Cd3ZnSTe3 (Amm2) by PET-OMat-S (machine-learned potential) → formation enthalpy -0.45 eV/atom
Na2AuF (R-3m) by HSE06 hybrid DFT → average volume per atom 16.3 Å^3/atom
Au2Ga3Y (P6/mmm) by optB88-vdW (remark: doubtful: it includes the strain energy of another functional's geometry) → formation enthalpy -0.41 eV/atom
ferroelectric LiNbO3 (R3c) by MACE-MPA-0 (machine-learned potential) → formation enthalpy -2.64 eV/atom [experiment: formation enthalpy -1365.2 kJ/mol (hexagonal, 298 K)]
N (P63/mmc), at 1.5 GPa by PBEsol+D3(BJ) (remark: without LO-TO splitting) → maximum zone-center phonon frequency (no LO-TO splitting) 2375 cm-1 [experiment: N2 (Pa-3) at ambient pressure: highest zone-centre phonon 2328 cm⁻¹ (Raman)]
C2SiTi (R3m) by r2SCAN meta-GGA → average volume per atom 11.7 Å^3/atom
O12Ta2Y5 (C2/m) by SevenNet-l3i5 (machine-learned potential) → incompressibility 150 GPa
AuIn2Pd3 (Amm2) by HSE06 hybrid DFT → density of states within about 0.2 eV of the Fermi energy 0.228 states/eV per atom